DFT results

| formula | symmetry | system | functional | remark | result | lab value |
|---|---|---|---|---|---|---|
| TaMnP | Pnma | - | GGA-PBE | - | largest spin moment on one atom 0.420 μB | - |
| MnPbBa₂O₆ | P-3m1, trigonal | ++− spin pattern | LDA+U | - | largest spin moment on one atom 3.024 μB | - |
| Fe₂K₆O₅ | Cm, monoclinic | +0.8% strain applied along the [001] axis | HSE | doubtful: the cell may not be fully relaxed | largest spin moment on one atom 3.573 μB; energy relative to the unstrained cell 0.215 meV/atom | - |
| Ca2MnBr6 | R-3 | - | r²SCAN | - | largest spin moment on one atom 4.516 μB | - |
| Ni₈Pd₂CoMn | P-1, triclinic | (001) plane strained biaxially by +2.4% | r²SCAN | - | largest spin moment on one atom 3.852 μB | - |
| C12H36Br2P4Tc | I-42m | at 3 GPa | HSE | - | largest spin moment on one atom 0.845 μB | - |
| wolframite-type NiMoO4 | P2/c | - | PBEsol+SOC | - | largest spin moment on one atom 1.512 μB; largest orbital moment on one atom, in size 0.155 μB | NiMoO4 (C2/m): ordered moment 1.62 μB (for Ni, 1.5 K, neutron powder diffraction) |
| CmS₂ | P2₁/m, monoclinic | -0.8% strain applied along the [001] axis | PBEsol+D4 | - | largest spin moment on one atom 6.495 μB; energy relative to the unstrained cell 0.560 meV/atom; uniaxial stress, positive in tension -1.187 GPa | - |
| NpH₃ | P-3m1, trigonal | - | LDA | doubtful: the result may have an error that comes from the set-up or the analysis | largest spin moment on one atom 2.684 μB | - |
| C₁₆H₂₄F₄CuN₂ | C2, monoclinic | - | optB86b-vdW+U | - | largest spin moment on one atom 0.758 μB | - |
| MnN₂O₂ | P-3m1, trigonal | - | r2SCAN+rVV10+SOC | - | largest spin moment on one atom 2.971 μB; largest orbital moment on one atom, in size 0.016 μB | - |
| Bi₂MnSr | I-4m2, tetragonal | under 1.5 GPa pressure | GGA-PBEsol | - | largest spin moment on one atom 3.664 μB | Bi2MnSr (I4/mmm): ordered moment 3.75 μB (for Mn, at 10 K, by neutron diffraction, on a single crystal) |